| compound | symmetry | system | measured | theory | remark | result |
|---|---|---|---|---|---|---|
| 2H-VS2 | P63/mmc | - | - | DFT-LDA | doubtful | enthalpy of formation -1.17 eV per atom |
| Zr2CN | R-3m | - | - | GGA-PBE | - | mean density of states in a window of roughly ±0.4 eV centred on E_F 0.253 states/eV per atom |
| Sc2Pt3Si2 | Pbam | - | - | r2SCAN meta-GGA | - | calculated band gap 0.00 eV |
| cubic PdSe2 | - | - | PdSe2 (Pbca): volume = 21.20 Å³/atom (diffraction) | PET-OMAD-S (machine-learned potential) | - | cell volume per atom 19.4 Å3/atom |
| Si5C2Ge3 | R3m | neutral C vacancy (site 2 of 2), 30-atom cell, from the pure elements | - | GGA-PBEsol | doubtful | E_f -1.21 eV |
| cotunnite-type CaH2 | Pnma | (100) surface, 5.9 Å film | - | HSE06@PBE | - | E_vac − E_CBM 1.68 eV |
| Zn2Li2PAs | R3m | Si_P defect, +1.2% equibiaxial strain in (0001) ∥ cubic {111}, replacing 1 in every 4 | - | SevenNet-l3i5 (machine-learned potential) | - | substitutional energy 1.35 eV |
| Fe2CoNiB2 | Cm | - | - | GGA-PBE | - | calculated band gap 0.00 eV |